Computed values

We ran r2SCAN on SnSi3C4 [P-43m] (+1.6% uniaxial strain along [111], other dimensions held) (remark: without LO-TO splitting) and found that its ω<sub>max</sub>(Γ) is 795 1/cm. When SiO<sub>2</sub> [P6<sub>4</sub>22, No. 181] (-1.6% biaxial strain in the (0001) plane) is calculated with non-SCC DFTB (tight binding) (remark: without LO-TO splitting), the ω<sub>max</sub>(Γ) is 1225 1/cm. In experiments on unstrained SiO2 (rutile (stishovite), P42/mnm), the highest zone-centre phonon is 967 cm⁻¹ (Raman scattering). When rutile SnO<sub>2</sub> [P4<sub>2</sub>/mnm, No. 136] is calculated with LDA (remark: without LO-TO splitting), the ω<sub>max</sub>(Γ) is 755 1/cm. Experiment gives it a highest zone-centre phonon of 773 cm⁻¹ (rutile (cassiterite), Raman). When CsKCl2 [Cmcm] is calculated with PET-MAD-S 1.6 (machine-learned potential) (remark: without LO-TO splitting), the ω<sub>max</sub>(Γ) is 193 1/cm. When LiNO3 [#167] (-0.5% uniaxial strain parallel to [11-20]) is calculated with PBEsol (remark: without LO-TO splitting), the ω<sub>max</sub>(Γ) is 1412 1/cm. Experimentally, unstrained LiNO3 (R-3c) has a highest zone-centre phonon of 1385 cm⁻¹ (single crystal, polarized Raman spectroscopy). When B1 BaSe is calculated with AM05 (remark: without LO-TO splitting), the ω<sub>max</sub>(Γ) is 102 1/cm. As measured, it has a highest zone-centre phonon of 100 cm⁻¹ (infrared reflection TO mode). We ran PET-OMAD-S (machine-learned potential) on SnGe2S3 [Cm] (remark: doubtful: it relaxed to a cell whose proportions differ from the given one's by over 8%; without LO-TO splitting) and found that its ω<sub>max</sub>(Γ) is 248 1/cm. We ran PET-OMat-S (machine-learned potential) on PtCoNi<sub>6</sub> intermetallic [R-3m, No. 166] (remark: without LO-TO splitting) and found that its ω<sub>max</sub>(Γ) is 248 1/cm. When Si<sub>4</sub>GeSn<sub>3</sub> [P2, No. 3] is calculated with GFN1-xTB (tight binding) (remark: without LO-TO splitting), the ω<sub>max</sub>(Γ) is 452 1/cm. When LiBaBi intermetallic [P-62m, No. 189] (+1% uniaxial strain along [0001]) is calculated with SevenNet-0 (machine-learned potential) (remark: without LO-TO splitting), the ω<sub>max</sub>(Γ) is 197 1/cm. When a 2D sheet of Sn<sub>2</sub>STe (+1% biaxial strain in its plane) is calculated with PBE (remark: without LO-TO splitting), the ω<sub>max</sub>(Γ) is 273 1/cm. We ran PBE on tetragonal perovskite TiBaO<sub>3</sub> (-3% uniaxial strain along [001]) (remark: without LO-TO splitting) and found that its ω<sub>max</sub>(Γ) is 531 1/cm. Experiment gives unstrained TiBaO3 (P4mm) a highest zone-centre phonon of 515 cm⁻¹ (single crystal, Raman). When the tantalum niobium molybdenum phosphide TaNbMoP<sub>3</sub> [P-6, No. 174] is calculated with PET-OMAD-S (machine-learned potential) (remark: without LO-TO splitting), the ω<sub>max</sub>(Γ) is 381 1/cm. We ran PET-OMAD-S (machine-learned potential) on the zirconium titanium silicide ZrTi<sub>7</sub>Si<sub>8</sub> [Amm2, No. 38] (remark: without LO-TO splitting) and found that its ω<sub>max</sub>(Γ) is 404 1/cm. When rock salt RbF [Fm-3m, No. 225] is calculated with PBE (remark: without LO-TO splitting), the ω<sub>max</sub>(Γ) is 134 1/cm. As measured, it has a highest zone-centre phonon of 156 cm⁻¹ (far-infrared reflection). We ran MACE-MPA-0 (machine-learned potential) on the lanthanum yttrium titanium oxide LaYTi<sub>2</sub>O<sub>6</sub> [P4/mmm, No. 123] (remark: without LO-TO splitting) and found that its ω<sub>max</sub>(Γ) is 638 1/cm. When Sn<sub>3</sub>SiC<sub>4</sub> [P-43m, No. 215] (-1.6% biaxial strain in the (001) plane) is calculated with LDA (remark: without LO-TO splitting), the ω<sub>max</sub>(Γ) is 724 1/cm. We ran PBEsol on Ca3WO6 [R-3] (at 4 GPa) (remark: without LO-TO splitting) and found that its ω<sub>max</sub>(Γ) is 818 1/cm. Experiment gives Ca3WO6 (P21/c) at ambient pressure a highest zone-centre phonon of 811 cm⁻¹ (powder, Raman). When Mo2SiGe3 [Pm] is calculated with PET-OMat-S (machine-learned potential) (remark: without LO-TO splitting), the ω<sub>max</sub>(Γ) is 369 1/cm. When Sr3SiSe [P3m1] is calculated with PET-OMat-S (machine-learned potential) (remark: without LO-TO splitting), the ω<sub>max</sub>(Γ) is 255 1/cm. When the hafnium niobium germanide HfNb<sub>3</sub>Ge<sub>4</sub> [Pmmn, No. 59] is calculated with MACE-MPA-0 (machine-learned potential) (remark: without LO-TO splitting), the ω<sub>max</sub>(Γ) is 241 1/cm. We ran PBE on the lithium magnesium phosphide LiMgP [P4/nmm, No. 129] (remark: without LO-TO splitting) and found that its ω<sub>max</sub>(Γ) is 382 1/cm. We ran MACE-MPA-0 (machine-learned potential) on LiAg<sub>2</sub> intermetallic [P-62m, No. 189] (remark: without LO-TO splitting) and found that its ω<sub>max</sub>(Γ) is 311 1/cm. We ran MACE-MPA-0 (machine-learned potential) on SnC<sub>2</sub>O<sub>6</sub> [C222, No. 21] (remark: doubtful: it relaxed to a cell whose proportions differ from the given one's by over 8%; without LO-TO splitting) and found that its ω<sub>max</sub>(Γ) is 1072 1/cm. We ran PET-OMat-S (machine-learned potential) on the platinum nickel arsenide PtNiAs [P4/nmm, No. 129] (remark: without LO-TO splitting) and found that its ω<sub>max</sub>(Γ) is 246 1/cm. When a sheet of Bi2Te2Se (-1% biaxial strain in its plane) is calculated with PBEsol (remark: without LO-TO splitting), the ω<sub>max</sub>(Γ) is 163 1/cm. When anatase-type ZrO2 [I41/amd] is calculated with rigid-ion Morse (force field) (remark: without LO-TO splitting), the ω<sub>max</sub>(Γ) is 885 1/cm. In the lab, ZrO2 (monoclinic, P21/c) shows a highest zone-centre phonon of 757 cm⁻¹ (highest Raman-active mode, Raman spectroscopy). When TiCaO<sub>2</sub>Te [P4/mmm, No. 123] is calculated with MACE-MPA-0 (machine-learned potential) (remark: without LO-TO splitting), the ω<sub>max</sub>(Γ) is 350 1/cm. When MoAg intermetallic [Cmmm, No. 65] (+2% uniaxial strain along [001], other dimensions held) is calculated with PET-OMAD-S (machine-learned potential) (remark: without LO-TO splitting), the ω<sub>max</sub>(Γ) is 194 1/cm. When PtAgIr<sub>3</sub> intermetallic [R3m, No. 160] is calculated with PET-OMAD-S (machine-learned potential) (remark: without LO-TO splitting), the ω<sub>max</sub>(Γ) is 202 1/cm. When Cu2AgIn [F-43m] is calculated with vdW-DF-C09 (remark: without LO-TO splitting), the ω<sub>max</sub>(Γ) is 192 1/cm. We ran PBE on Al<sub>2</sub>GaPAs<sub>2</sub> [I-4m2, No. 119] (+1% biaxial strain in the (001) plane) (remark: without LO-TO splitting) and found that its ω<sub>max</sub>(Γ) is 398 1/cm.